Computed values

With PBE, we obtain for the zinc nickel oxide Zn2NiO3 in P-3m1 (-3% biaxial strain in the (0001) plane, other dimensions held) a mean distance to the nearest neighbour of 2.097 Å, a shortest distance from Zn to its first shell of neighbours of 2.111 Å and a longest distance from Zn to its first shell of neighbours of 2.115 Å.
With PBE+D3(BJ), we obtain for Al2NP in P-6m2 an energy of formation of 0.19 eV per atom.
With r2SCAN+rVV10, we obtain for Bi4GeTe7 in P-3m1 a density of 7.426 g/cm³, a mean distance to the nearest neighbour of 3.062 Å, a lattice constant a of 4.364 Å, a lattice constant c of 24.43 Å and a mean distance from the Bi site to its 6 nearest neighbours of 3.159 Å. Measurements on it find a density of 7.638 g/cm³ (trigonal, calculated from X-ray cell) and a = 4.36 Å (GeSb4Te7 type, trigonal).
Calculations on SnO2 in P3121 with SevenNet-l3i5 (machine-learned potential) yield a volume of 18.0 Å³ per atom. Experiment gives SnO2 (P42/mnm) a volume of 11.97 Å³/atom (diffraction).
With PBE, we obtain for ordered SnS1.5Se0.5 in P-3m1 a density of states within about 0.4 eV of the Fermi level of 0.231 states/eV per atom.
With PET-MAD-S 1.6 (machine-learned potential), we obtain for the hafnium titanium tantalum silicide HfTi2TaSi8 in Pm (at 2 GPa) a volume of 14.5 Å³ per atom.
Calculations on ordered In0.5Al0.5P0.5Sb0.5 in R3m (+2% uniaxial strain along [11-20], other dimensions held) with PBE (remark: without LO-TO splitting) yield a top optical phonon of 393 cm⁻¹.
Calculations on the hafnium titanium molybdenum nitride Hf2Ti3Mo3N8 in Pm (+0.5% uniaxial strain along [001]) with PBE yield a longest distance from N to its first shell of neighbours of 2.575 Å and a mean transverse strain of -0.103 %.
Calculations on alpha-lithium aluminate (+0.75% biaxial strain in the (0001) plane) with PBEsol yield a hole mass (harmonic mean over directions) of 1.742 m_e, an energy relative to the unstrained cell of 1.178 meV/atom and a mean in-plane stress, positive in tension of 3.597 GPa.
With SevenNet-l3i5 (machine-learned potential), we obtain for Zr3AlC2 MAX phase a volume of 16.1 Å³ per atom.
Calculations on ordered Hf0.25Ti0.75Ge0.5Si1.5 in P2 (+0.75% biaxial strain in the (001) plane) with MACE-MPA-0 (machine-learned potential) yield an energy relative to the unstrained cell of 1.558 meV/atom and a mean in-plane stress, positive in tension of 2.170 GPa.
Calculations on Ag7In5 intermetallic in Imm2 (+2.4% uniaxial strain along [100]) with PET-OMat-S (machine-learned potential) yield an energy relative to the unstrained cell of 1.094 meV/atom and a uniaxial stress, positive in tension of 0.617 GPa.
Calculations on C36 TiCo2 in P63/mmc (+2% uniaxial strain along [0001]) with PBEsol yield a mean transverse strain of -0.486 %.
With PBEsol, we obtain for potassium hexafluorohafnate in C2/c (+1% biaxial strain in the (001) plane) a volume of 14.3 Å³ per atom.
With PBEsol, we obtain for In2BSb3 in I-4m2 a density of 5.905 g/cm³, a mean distance to the nearest neighbour of 2.592 Å, a lattice constant a of 4.239 Å, a lattice constant c of 18.96 Å and a mean distance from the B site to its 4 nearest neighbours of 2.425 Å.
Calculations on Na2BiAsSnS6 in P3 with r²SCAN yield a hole mass (harmonic mean over directions) of 1.019 m_e.
With PBE, we obtain for ordered In0.125Ga0.875P0.625As0.375 in Cm (+2% uniaxial strain along [010], other dimensions held) a mean distance to the nearest neighbour of 2.423 Å, a shortest distance from As to its first shell of neighbours of 2.483 Å and a longest distance from As to its first shell of neighbours of 2.514 Å.
With MACE-MPA-0 (machine-learned potential), we obtain for Cd3S2Se in Cm (-1.5% biaxial strain in the (100) plane) an energy relative to the unstrained cell of 2.193 meV/atom and a mean in-plane stress, positive in tension of -0.857 GPa.
With PET-OMAD-S (machine-learned potential), we obtain for ordered WTaSi1.5Ge0.5 in Pmm2 a lowest optical phonon at the zone centre (negative if imaginary) of 72.61 cm⁻¹.
With PBEsol+D3(BJ), we obtain for AlBN2 in P-3m1 (at 2 GPa) a calculated smallest direct gap of 1.760 eV.
With PBEsol, we obtain for the iridium cobalt silicide IrCo2Si6 in P-3m1 a volume of 13.4 Å³ per atom.
Calculations on titanium monosulfide in P6_3/mmc (+3% uniaxial strain along [11-20], other dimensions held) with PBEsol yield a mean distance to the nearest neighbour of 2.462 Å, a shortest distance from Ti to its first shell of neighbours of 2.462 Å and a longest distance from Ti to its first shell of neighbours of 2.476 Å.
With PBEsol, we obtain for zirconium nitride in P6_3/mmc (+3% biaxial strain in the (0001) plane, other dimensions held) a mean distance to the nearest neighbour of 2.322 Å, a shortest distance from Zr to its first shell of neighbours of 2.322 Å and a longest distance from Zr to its first shell of neighbours of 2.322 Å.
With HSE06+D3(BJ), we obtain for aluminum nitride in Fm-3m a calculated smallest direct gap of 7.221 eV. In the lab, AlN (F-43m) shows a smallest direct gap of 5.93 eV (film, spectroscopic ellipsometry).
With PBE, we obtain for ordered Ga0.5Al0.25In0.25Sb in Pmm2 (+3% uniaxial strain along [010]) a uniaxial stress, positive in tension of 1.840 GPa.
Calculations on Y3CF5 in P-62m with GW (G₀W₀@PBE) yield a calculated smallest direct gap of 2.373 eV.
With LDA, we obtain for K2TaSbO6 in Fm-3m a mean electron mass of 0.37 electron masses.
With SevenNet-l3i5 (machine-learned potential), we obtain for ordered AgIn0.5Ga0.5Te2 in C2 a volume of 33.4 Å³ per atom.
With LDA, we obtain for GeSnO2 in P4mm a hole mass (harmonic mean over directions) of 1.017 m_e.
With PBEsol, we obtain for the scandium aluminum nitride Sc2AlN3 in Imm2 a hole mass (harmonic mean over directions) of 2.058 m_e, a shear modulus (Hill average) of 53.22 GPa, a Young's modulus (Hill average) of 143.9 GPa, a Poisson's ratio (Hill average) of 0.352 and a longitudinal speed of sound in a polycrystal of 8.272 km/s.
With rev-vdW-DF2, we obtain for 2H-WTe2 in P63/mmc a mean electron mass of 0.46 electron masses.
With HSE03, we obtain for thortveitite-type zinc pyrovanadate a calculated smallest direct gap of 3.645 eV.